First-principles data

zinc-blende cadmium selenide (space group F-43m, cubic) by revPBE -> average volume per atom 30.7 A^3/atom [measured: CdSe (P63mc): volume = 28.05 Å³/atom (diffraction)]
rock-salt PbTe (space group Fm-3m) by PET-OMAD, harmonic, on a structure that the potential relaxed and DFT didn't -> Γ-point TO mode frequency 43.4 cm⁻¹ [measured: zone-centre TO phonon = 1 THz (neutron scattering)]
alpha-tin selenide by MS2 -> average volume per atom 26.9 A^3/atom [measured: SnSe (Fm-3m): volume = 27.27 Å³/atom (diffraction)]
kagome Fe₃Sn₂ by revPBE -> spin moment per Fe atom 2.21 μ_B [measured: ordered moment = 2.02 μB (rhombohedral, for Fe, 4.2 K)]
AgBiP2Se6 (space group R-3) by r2SCAN -> lattice constant a 6.708 Å, c lattice constant 41.757 Å [measured: a = 6.652, c = 39.615 Å (single crystal, 298 K, single-crystal X-ray diffraction)]
t-sodium thioantimonate by r2SCAN+D4 -> lattice constant a 7.084 Å, c lattice constant 7.292 Å [measured: a = 7.167, c = 7.299 Å (298 K, powder XRD)]
MAX-phase Ti₂GeC by PBEsol, at 300 K with vibrations, on the crystal relaxed again in that -> average volume per atom 13.1 A^3/atom
chromium(III) oxychloride (space group Pmmn, orthorhombic) by BLYP (remark: it relaxed far from the starting structure) -> lattice constant a 3.252 Å, unit-cell parameter b 3.919 Å, c lattice constant 13.668 Å [measured: a = 3.179 Å (on the paper's own axes)]
YAu2 (space group I4/mmm) by optB86b-vdW -> formation energy from the elements -0.91 eV per atom [measured: formation enthalpy = -253.8 kJ/mol (high-temperature direct synthesis calorimetry)]
olivine-type lithium magnesium phosphate by r2SCAN+rVV10 -> cohesive energy 5.44 eV per atom
Mn3 O8 Ta2 (space group I4₁/a, tetragonal), geometry: r2SCAN+U by PBE0 -> calculated smallest direct gap 4.64 eV
Ag2GeS3 (space group Cmc21) by r2SCAN+D4 -> lattice constant a 11.723 Å, unit-cell parameter b 7.020 Å, c lattice constant 6.421 Å [measured: a = 11.788, b = 7.075, c = 6.343 Å (300 K, synchrotron powder XRD, on the paper's own axes)]
Cd1 Cs1 Gd1 Se3 (space group Cmcm, orthorhombic) by AM05 -> formation energy from the elements -1.37 eV per atom
BaB6 (space group Pm-3m) by revPBE+D3 -> incompressibility 151 GPa
C15 YFe₂ by RPBE -> total magnetic moment per atom 1.18 Bohr magnetons per atom [measured: saturation moment per atom = 1 μB (10 K, saturation magnetisation)]
aluminum bromide (space group P2₁/c, monoclinic) by revTPSS (remark: it relaxed far from the starting structure) -> average volume per atom 52.8 A^3/atom [measured: volume = 34.16 Å³/atom (293 K, diffraction)]
Dy1 Ni1 Sb1 (space group F-43m, cubic) by PBE -> formation energy from the elements -0.91 eV per atom
zinc manganite (space group I4₁/amd, tetragonal) by r2SCAN+U (remark: the highest of several in any direction; with HSE06's ε∞) -> ωLO(Γ) 727 cm⁻¹
cubic aluminum arsenide by rev-vdW-DF2 (remark: without LO-TO splitting) -> highest optical phonon frequency at Γ 349 cm⁻¹ [measured: highest zone-centre phonon = 363 cm⁻¹ (zinc blende, Raman)]
Co2 Na7 O6 (space group C2/c, monoclinic) by PBE -> spin moment per Co atom 2.36 μ_B, spin moment per O atom 0.26 μ_B
ilmenite (iron(II) titanate) by B3LYP (remark: in its own antiferromagnetic order) -> total magnetic moment per atom 0.00 Bohr magnetons per atom
wurtzite beryllium oxide, at the r²SCAN equilibrium geometry by r2SCAN with independent particles and HSE06's gap -> high-frequency dielectric constant 2.81 [measured: electronic permittivity = 2.9 (from n squared)]
neodymium(III) telluride (space group Pnma, orthorhombic) by rev-vdW-DF2 -> formation energy from the elements -1.49 eV per atom [measured: Nd2Te3 (phase not stated): formation enthalpy = -190 kcal/mol, or -1.65 eV/atom (298 K)]
2H-molybdenum diselenide by PBE0 -> average volume per atom 22.6 A^3/atom
copper iron selenide (space group P-42m, tetragonal) by revPBE+D3 (remark: D3 may have made this false) -> spin moment per Fe atom 2.66 μ_B
scheelite-type barium molybdate (space group I4₁/a, tetragonal), at the r²SCAN equilibrium geometry by RPA -> incompressibility 65 GPa [measured: bulk modulus = 56 GPa (scheelite, high-pressure synchrotron powder X-ray diffraction)]
Mo2S3 (space group P21/m) by revTPSS -> formation energy from the elements -0.73 eV per atom [measured: formation enthalpy = -427 kJ/mol (298 K)]
lead fluorobromide (space group P4/nmm, tetragonal) by vdW-DF-cx -> calculated VBM–CBM gap 2.55 eV
Co2MnGe (space group Fm-3m) by BEEF-vdW -> spin moment per Co atom 1.03 μ_B, spin moment per Mn atom 3.05 μ_B [measured: ordered moment = 0.93 μB (for Co, XMCD), ordered moment = 3.6 μB (L21, for Mn)]
thorium monosilicide (space group Pnma, orthorhombic) by optB88-vdW -> formation energy from the elements -0.65 eV per atom [measured: formation enthalpy = -126 kJ/mol (298 K)]
rubidium tetrachlorocuprate (space group Cmce, orthorhombic) by PBEsol -> incompressibility 16 GPa
molybdenum pentafluoride (space group C2/m, monoclinic) by rVV10 -> total magnetic moment per atom 0.00 Bohr magnetons per atom